Simulation summary

β-Y$_2$Si$_2$O$_7$ (C2/m), Cu incorporated on the Si sublattice, 1 in 6 by DD-PBE0 → calculated max. energy gap near E$_F$ 4.069 eV, calculated gap between the highest occupied and lowest unoccupied levels 3.573 eV, net spin magnetization integrated over the cell 3 μ_B, max. atomic spin moment m$_s$ 1.205 μ_B
Na$_2$B$_2$Se$_7$ (P$\bar{1}$) by HSE → calculated max. energy gap near E$_F$ 2.552 eV, calculated gap between the highest occupied and lowest unoccupied levels 2.552 eV
glaserite-type K$_3$YV$_2$O$_8$, Cl incorporated on the O sublattice (2-fold site), 4.17% Cl by evGW0@r2SCAN (remark: doubtful) → calculated max. energy gap near E$_F$ 3.658 eV
4H-SnS$_2$, Cr incorporated on the Sn sublattice, 1 in 8 by HSE → calculated max. energy gap near E$_F$ 1.086 eV, calculated gap between the highest occupied and lowest unoccupied levels 0.000 eV, max. atomic spin moment m$_s$ 2.971 μ_B [measured: undoped SnS2 (4-layer polytype, P63mc): band gap 2.22 eV (optical absorption)]
zinc-blende CdS, Sb incorporated on the Cd sublattice, 1 in 16 by GGA-PBEsol → calculated max. energy gap near E$_F$ 1.046 eV, calculated gap between the highest occupied and lowest unoccupied levels 0.000 eV [measured: undoped CdS (zincblende, F-43m): band gap 2.4 eV (300 K, direct)]
MgO$_2$ (magnesium oxide) (Pa$\bar{3}$) by r2SCAN0 → calculated max. energy gap near E$_F$ 7.924 eV, calculated gap between the highest occupied and lowest unoccupied levels 7.924 eV [measured: MgO2 (Pa-3): optical gap 4.41 eV (nanostructure, UV-Vis absorption)]
Sc6ReO12 (R-3), neutral Sc vacancy, 38-atom cell by GGA-PBEsol (remark: doubtful: the cell isn't fully relaxed) → calculated max. energy gap near E$_F$ 1.788 eV, calculated gap between the highest occupied and lowest unoccupied levels 0.000 eV
In$_3$Ga$_2$P$_4$As (Cm), neutral Cu in an interstitial position, 30-atom cell by GGA-PBEsol → calculated max. energy gap near E$_F$ 0.481 eV, calculated gap between the highest occupied and lowest unoccupied levels 0.000 eV
CsRb$_4$F$_5$ (cesium rubidium fluoride) (C2/m), neutral Cs-on-Rb antisite (site 2 of 2), 30-atom cell by HSE → calculated max. energy gap near E$_F$ 7.395 eV, calculated gap between the highest occupied and lowest unoccupied levels 7.395 eV
ZnGaAlS$_4$ (zinc gallium aluminum sulfide) (I$\bar{4}$), Hg incorporated on the Zn sublattice, 1 in 5 by HSE → calculated max. energy gap near E$_F$ 3.687 eV, calculated gap between the highest occupied and lowest unoccupied levels 3.687 eV
cation-ordered rock-salt Li$_3$NbO$_4$, Hf incorporated on the Nb sublattice, 1 in 4 by HSEsol → calculated max. energy gap near E$_F$ 4.974 eV, calculated gap between the highest occupied and lowest unoccupied levels 0.000 eV, net spin magnetization integrated over the cell 1 μ_B, max. atomic spin moment m$_s$ 0.232 μ_B
In$_7$NP$_6$ (Imm2) by HISS → calculated max. energy gap near E$_F$ 0.807 eV, calculated gap between the highest occupied and lowest unoccupied levels 0.807 eV
MgPb$_4$Se$_5$ (magnesium lead selenide) (C2/m) by LDA → calculated max. energy gap near E$_F$ 0.217 eV, calculated gap between the highest occupied and lowest unoccupied levels 0.217 eV
In$_2$Sn$_3$S$_7$ (indium tin sulfide) (P2$_1$/m) by rev-vdW-DF2 → calculated max. energy gap near E$_F$ 0.499 eV, calculated gap between the highest occupied and lowest unoccupied levels 0.499 eV
zircon-type LuVO$_4$ (I4$_1$/amd) by rev-vdW-DF2+U → calculated max. energy gap near E$_F$ 3.243 eV, calculated gap between the highest occupied and lowest unoccupied levels 3.243 eV [measured: band gap 3.87 eV (luminescence excitation spectra)]
Ba$_4$GaTaO$_8$ (barium gallium tantalum oxide) (Cmmm) by HSE → calculated max. energy gap near E$_F$ 4.850 eV, calculated gap between the highest occupied and lowest unoccupied levels 4.850 eV
CaZn$_2$TeO$_6$ (R3), Cu incorporated on the Zn sublattice (site 1 of 2), 1 in 8 by TPSSh → calculated max. energy gap near E$_F$ 2.252 eV, calculated gap between the highest occupied and lowest unoccupied levels 2.252 eV, net spin magnetization integrated over the cell 1 μ_B, max. atomic spin moment m$_s$ 0.684 μ_B
cadmoselite (CdSe), Cu incorporated on the Cd sublattice, 1 in 18 by PBEsol+D3(BJ) → calculated max. energy gap near E$_F$ 0.525 eV, calculated gap between the highest occupied and lowest unoccupied levels 0.000 eV [measured: undoped CdSe (P63mc): band gap 1.7 eV (bulk)]
MgZn7S7Te (P1) by GW (G₀W₀@HSE06) → calculated max. energy gap near E$_F$ 2.710 eV, calculated gap between the highest occupied and lowest unoccupied levels 2.710 eV
Co$_2$P$_2$O$_7$ (P2$_1$/c), neutral O monovacancy (site 1 of 4), 44-atom cell by r²SCAN (remark: not the ground state) → calculated max. energy gap near E$_F$ 1.413 eV, calculated gap between the highest occupied and lowest unoccupied levels 1.413 eV
Cd$_2$SSe (R3m), neutral Se monovacancy (site 1 of 4), 48-atom cell by HSE → calculated max. energy gap near E$_F$ 1.668 eV, calculated gap between the highest occupied and lowest unoccupied levels 1.668 eV
Fe$_2$Ge$_3$ (iron germanide) (P$\bar{4}$c2) by HSEsol → calculated max. energy gap near E$_F$ 0.644 eV, calculated gap between the highest occupied and lowest unoccupied levels 0.644 eV
ilmenite-type ZnSnO$_3$ (R$\bar{3}$), vanadium incorporated on the Zn sublattice, 25% V by HSE → calculated max. energy gap near E$_F$ 3.074 eV, calculated gap between the highest occupied and lowest unoccupied levels 0.000 eV, net spin magnetization integrated over the cell 2.998 μ_B, max. atomic spin moment m$_s$ 2.622 μ_B [measured: undoped ZnSnO3 (R-3): band gap 3.7 eV (powder, optical absorption)]
Rb2IrO2F4 (C2/m), S substituting for O, 1 in 8 by r2SCAN0 (remark: doubtful) → calculated max. energy gap near E$_F$ 2.961 eV
CsNbCl$_6$ (cesium niobium chloride) (R$\bar{3}$m), Hf incorporated on the Nb sublattice, 1 in 4 by vdW-DF → calculated max. energy gap near E$_F$ 1.935 eV, calculated gap between the highest occupied and lowest unoccupied levels 0.000 eV
Na2ZrTeO6 (R-3), In substituting for Zr, 1 in 4 by DD-RSH-CAM → calculated max. energy gap near E$_F$ 4.677 eV, calculated gap between the highest occupied and lowest unoccupied levels 0.000 eV
Mg2CdHgTe4 (I-4) by HISS → calculated max. energy gap near E$_F$ 2.299 eV, calculated gap between the highest occupied and lowest unoccupied levels 2.299 eV
Cs$_4$Re$_6$Se$_{13}$ (cesium rhenium selenide) (C2/c), Mo incorporated on the Re sublattice (site 2 of 3), 1 in 12 by HSE → calculated max. energy gap near E$_F$ 1.813 eV, calculated gap between the highest occupied and lowest unoccupied levels 0.000 eV
Ti$_5$Pt$_5$Ge$_2$Si$_3$ (Imm2), vanadium incorporated on the Ti sublattice (site 1 of 3), 1 in 10 by r²SCAN → calculated max. energy gap near E$_F$ 0.370 eV, calculated gap between the highest occupied and lowest unoccupied levels 0.188 eV
tetragonal SrTiO$_3$ (I4/mcm), F incorporated on the O sublattice (6-fold site), 1 in 24 by HISS (remark: doubtful) → calculated max. energy gap near E$_F$ 3.863 eV, calculated gap between the highest occupied and lowest unoccupied levels 0.000 eV, net spin magnetization integrated over the cell 0.500 μ_B, max. atomic spin moment m$_s$ 0.055 μ_B [measured: undoped SrTiO3 (perovskite, I4/mcm): band gap 3.22 eV (single crystal, 8 K, photoluminescence)]
Mg$_2$SiO$_4$ (Cmc2$_1$), B incorporated on the Si sublattice, 1 in 6 by GGA-PBEsol → calculated max. energy gap near E$_F$ 3.661 eV, calculated gap between the highest occupied and lowest unoccupied levels 0.704 eV [measured: undoped Mg2SiO4 (forsterite, Pnma): optical gap 7.5 eV (single crystal, onset of absorption, possibly excitonic, band gap may be higher, optical transmission)]
Hg$_2$Zn$_3$S$_4$Se (Cm), Cl incorporated on the S sublattice (site 3 of 4), 1 in 20 by HSE → calculated max. energy gap near E$_F$ 1.592 eV, calculated gap between the highest occupied and lowest unoccupied levels 0.000 eV